CdC2N2H10Cl4 (P21/c): theory against experiment

Volume: calculated: r²SCAN+rVV10 11.96 Å³/atom; r²SCAN+D4 12.06 Å³/atom | experiment: 12.13 Å³/atom (298 K, diffraction)